First-principles data

monoclinic ScBr2I (space group C2/m, no. 12), at 2 gigapascals by HSE06+D3(BJ) => volume 29 Å³ per atom
orthorhombic yttrium silver platinum phosphide (Y2Ag5PtP2) (space group Fmm2, no. 42) by DFT (PBEsol) => volume 19 Å³ per atom
monoclinic CoFCl (space group P21/m, no. 11) by DFT (r2SCAN) => magnetic moment 1.0 μB per atom
cubic intermetallic AuInSn (space group F-43m, no. 216) by SCAN+rVV10 => volume 23 Å³ per atom
tetragonal ordered Sn0.125Si0.875 (space group P-4m2, no. 115), +0.5% equibiaxial strain in (001) by DFT (r2SCAN) => strain normal to the (001) plane -0.381 %
Heusler NbNi2Ga (space group Fm-3m) by DFT (r2SCAN) => density 8.902 g/cm³, mean distance to the nearest neighbour 2.569 Å, lattice constant a 5.934 Å, mean distance from the Nb site to its 8 nearest neighbours 2.569 Å; vs experiment: a = 5.956 Å (experimental value quoted from Waki et al.)
monoclinic intermetallic BaCoIrCu (space group Cm, no. 8) by HISS => calculated band gap 0.0 eV
rhombohedral intermetallic Ca2CuAl3 (space group R-3m, no. 166) by MACE-MPA-0 (machine-learned potential) (remark: without LO-TO splitting) => highest zone-center phonon 287 cm⁻¹